Simulation summary

Crystal  Symmetry  System  Theory  Remark  Result  experiment
zircon GdVO4  -  uniaxial strain ∥ [110]: +1.5%, transverse dimensions constant  HSE06 hybrid DFT  -  calculated energy gap 4.43 eV  -
SnSc6Te10  R-3m  -1.5% biaxial strain in the (0001) plane  PET-OMAD-S+D3(BJ) (machine-learned potential)  -  mean atomic volume 26.5 A^3/atom  -
rhombohedral BaBiO3  -  [0001] axis strained uniaxially by -1%  r2SCAN meta-GGA  -  calculated min. direct gap 1.282 eV  -
BaNb5O8  P4/m  -  DFT (PBEsol)  -  average DOS within approximately ±0.4 eV of the Fermi level 0.200 states/eV per atom  -
SrHg2Ga2  #129  -  MACE-MPA-0 (machine-learned potential)  -  K0 38 GPa  -
TiAg2Al  #225  -  HSE06 hybrid DFT  -  mean atomic volume 16.5 A^3/atom  -
Y2Co3RhB4C2  C222  -  TM  doubtful: the average over energy may be far from the value at the Fermi level itself, and can even change the other way  average DOS within approximately ±0.4 eV of the Fermi level 0.720 states/eV per atom  -
C4H3F2N  Pbca  at 1 GPa  r2SCAN+D3(BJ)  -  unit cell dimension a 5.388 Å; cell length b 10.81 Å; volumetric mass density 1.827 g/cc; average nearest-neighbor distance ⟨dNN⟩ 1.168 Å  C4H3F2N (Pbca): a = 5.551, b = 11.017, c = 13.597 Å (120 K, diffraction, on the paper's own axes)
GaB3N2P2  -  2D form  HSE06 hybrid DFT  doubtful  electron affinity (EA) 3.20 eV  -
Ca5PdAu4  P4/mmm  -  r2SCAN meta-GGA  -  volumetric mass density 7.878 g/cc; average nearest-neighbor distance ⟨dNN⟩ 3.097 Å; unit cell dimension a 3.584 Å; c 17.97 Å; mean first-shell distance at the Au site 3.245 Å  -
LaMnPtGe2  I-4m2  -3% biaxial strain in the (001) plane  HSE06 hybrid DFT  -  average DOS within approximately ±0.4 eV of the Fermi level 0.245 states/eV per atom; highest spin magnetic moment among all atomic sites 4.130 Bohr magnetons  -
Mg2AsBiO6  #146  -  MACE-MPA-0 (machine-learned potential)  -  C44 57.69 GPa; Poisson's ratio (Voigt–Reuss–Hill average) 0.304; speed of sound (longitudinal, polycrystalline) 5.965 km/s; polycrystalline shear wave velocity 3.164 km/s; Debye temperature from elastic constants 463.0 K  -
BaNiSn2  #63  -  HSE06 hybrid DFT  -  ΔEf -0.52 eV/atom  -
CSi5  #21  +1.5% (010) biaxial strain  r2SCAN meta-GGA  -  mean atomic volume 16.6 A^3/atom  -
Ga3BN2P2  P3m1  -  SevenNet-l3i5 (machine-learned potential)  without LO-TO splitting  maximum zone-center phonon frequency (no LO-TO splitting) 922 cm-1  -
Co6Fe3Al2In  Immm  -  GAM  -  magnetization M 1.32 μB/atom  -
PbSnO3  #148  -  r2SCAN+rVV10  -  volumetric mass density 7.602 g/cc; average nearest-neighbor distance ⟨dNN⟩ 2.111 Å; unit cell dimension a 5.454 Å; c 19.02 Å; minimum nearest-neighbour distance for Pb 2.278 Å  PbSnO3 (phase not stated): density = 8.1 g/cm³
Ba2Zn2As2O  #139  -  MACE-MPA-0 (machine-learned potential)  -  lowest zone-center optical phonon frequency (negative if imaginary) -94.16 cm-1  -
TiW2AlC2  P63/mmc  -1.5% biaxial strain in the (0001) plane  DFT (PBEsol)  -  average DOS within approximately ±0.4 eV of the Fermi level 0.397 states/eV per atom; ΔE vs. the undeformed cell 8.799 meV atom⁻¹; direction-averaged in-plane stress σip (positive for tension) -8.128 GPa  -
UAl2  Fd-3m  +2.4% uniaxial strain along [001], other dimensions held  PET-OMat-S (machine-learned potential)  -  ΔE vs. the undeformed cell 6.388 meV atom⁻¹; uniaxial tensile stress (negative in compression) 4.312 GPa  -
Co2RuPd  P21/m  -  DFT (PBEsol)  -  ΔEf 0.17 eV/atom  -
Y6ScInN8  C2/m  +2% biaxial strain in the (001) plane  r2SCAN meta-GGA  -  mean atomic volume 14.4 A^3/atom  -
KTaO3  Pnma  at 3 GPa  r2SCAN meta-GGA  -  directional harmonic mean hole mass ⟨1/mh*⟩⁻¹ 2.300 m0  -
vacancy-ordered double perovskite Rb2SeBr6  #225  at a pressure of 4 GPa  r2SCAN0  -  calculated energy gap 2.91 eV  -
MgAl2GeO6  #146  -  RPA@r2SCAN  -  ΔEf -2.89 eV/atom  -
Al2TiO5  #58  -  DFT (PBEsol)  doubtful  directional harmonic mean hole mass ⟨1/mh*⟩⁻¹ 3.899 m0  -
ScFeC2  #38  -  PBEsol+SOC  -  magnetization M 0.23 μB/atom  -
Pb2ZrTiO6  #25  -  DFT (PBEsol)  -  mean clamped-ion dielectric constant 6.538; long-wavelength index of refraction (isotropic average) 2.557; lowest zone-center optical phonon frequency (negative if imaginary) 16.21 cm-1  PbZr0.5Ti0.5O3 (alloy, P4mm): refractive index = 2.54 (film, ellipsometry at 633 nm); PbZr0.5Ti0.5O3 (perovskite, P4mm): electronic permittivity = 5.64 (film, spectroscopic ellipsometry)
LaFeO3  #221  fixed LaAlO3 cell  r2SCAN meta-GGA  -  average DOS within approximately ±0.2 eV of the Fermi level 0.342 states/eV per atom; spin polarization ratio near the Fermi energy -45.66 %; highest spin magnetic moment among all atomic sites 3.177 Bohr magnetons  unstrained LaFeO3 (orthorhombic perovskite, Pnma): ordered moment = 4.6 μB (for Fe)
BaLaTi2S5  #123  -  DFT-LDA  -  average DOS within approximately ±0.2 eV of the Fermi level 0.451 states/eV per atom  -
BaTa4O6  #123  -  SCAN+rVV10  -  ΔEf -2.72 eV/atom  -
CoAu5  #123  +1.5% (001) biaxial strain  r2SCAN+rVV10  doubtful: the run may have ended in a false, metastable or unconverged electronic or spin state  average DOS within approximately ±0.2 eV of the Fermi level 0.677 states/eV per atom; spin polarization ratio near the Fermi energy -61.19 %; highest spin magnetic moment among all atomic sites 2.076 Bohr magnetons; ΔE vs. the undeformed cell 28.79 meV atom⁻¹; direction-averaged in-plane stress σip (positive for tension) 1.185 GPa  -